Crystal  Symmetry  Case  Theory  Remark  Result  expt.
W4N3  I4/mmm  -  PW91  -  density of electronic states g(E) within roughly 0.2 eV on either side of the Fermi level 0.693 states/eV per atom  -
Mo2CoS4  C2/m  -2.25% biaxial strain in the (010) plane  GFN1-xTB (tight binding)  -  mean atomic volume 15.6 Å^3/atom  unstrained Mo2CoS4 (C2/m): volume = 15.82 Å³/atom (diffraction)
bütschliite K2CaC2O6  -  -  SCAN  doubtful  hole conductivity effective mass (directional harmonic mean) 2.271 m_0  -
NaTl-type LiGa  -  -  WC  -  density of electronic states g(E) within roughly 0.2 eV on either side of the Fermi level 0.172 states/eV per atom; Fermi velocity averaged over the Fermi surface 5.164 10⁵ m/s  -
MgHgAsBr  P3m1  -  SevenNet-l3i5 (machine-learned potential)  -  mean atomic volume 31.7 Å^3/atom  -
Nd2CoSiGe  C2/m  -  GGA-PBE  -  ΔHf -0.69 eV per atom  -
GeSc2Se2Te2  Imm2  -  GGA-PBEsol  -  volumetric mass density 5.388 g/cm3; avg. NN distance rNN 2.692 Å; unit cell dimension a 5.561 Å; b-axis length 5.715 Å; unit-cell parameter c 11.17 Å; average of the 6 shortest interatomic distances from the Sc site 2.802 Å  -
ordered Cu3Sn0.5Si0.5  Pmm2  +1.2% [010] uniaxial strain  GGA-PBEsol  -  density of electronic states g(E) within roughly 0.2 eV on either side of the Fermi level 0.241 states/eV per atom; strain energy 0.446 meV/atom; uniaxial stress σ (positive in tension) 1.015 GPa  -